First-principles data

Task: estimate the hybrid DFT (HSE06) result for a (010)-oriented surface of monoclinic Cu2GeS3 (t_film = 16.7 Å).
Answer: calculated bandgap 1.41 eV
Measurements on bulk Cu2GeS3 (Cc) find a band gap of 1.65 eV (powder, 295 K, quantum-efficiency edge).

Q: What does WC give for YScGa4N6 (Cm) (remark: doubtful: it includes the strain energy of another functional's geometry)?
A: The E_f is -0.85 eV atom⁻¹.

Q: What does optB88-vdW give for the (111) surface of Co (Fm-3m) (8.1 Å film)?
A: The work function Φ is 4.98 eV.
Experiment gives Co (fcc, Fm-3m) a work function of 5 eV.

Task: estimate the DFT (r2SCAN) result for a (100)-oriented surface of LaNiGa2 (Cmmm) (t_film = 10.7 Å).
Answer: density of states within about 0.2 eV of the Fermi energy 0.842 states/eV per atom

Q: What does r2SCAN+rVV10 give for Br on the Se site (next to 3 Hf) in HfZrS2Se2 (P3m1) (substituted fraction x = 1/8)?
A: The calculated widest band gap in the vicinity of the Fermi level is 0.570 eV and the calculated occupied-unoccupied gap is 0.000 eV.

Q: What does DFT (LDA) give for an atomically thin sheet of Fe2PCl (P4mm) (2-layer)?
A: The density of states within about 0.2 eV of the Fermi energy is 0.615 states/eV per atom, the spin polarization near the Fermi level is 1.65 % and the maximum spin magnetic moment on a single atom is 2.418 Bohr magnetons.

Task: estimate the PET-OMat-S+D3(BJ) (machine-learned potential) result for Li3PSe3S (Cm).
Answer: mean atomic volume 20.9 Å³ per atom

Q: What does DFT (r2SCAN) give for In substituting for Cd (site 6 of 8) in Cd8Se3Te5 (Pm) (6.25% In) (remark: doubtful: the moment doesn't fit the electron count, so bands are partly filled on this k-mesh)?
A: The total spin moment per cell is 0.672 Bohr magnetons and the maximum spin magnetic moment on a single atom is 0.138 Bohr magnetons.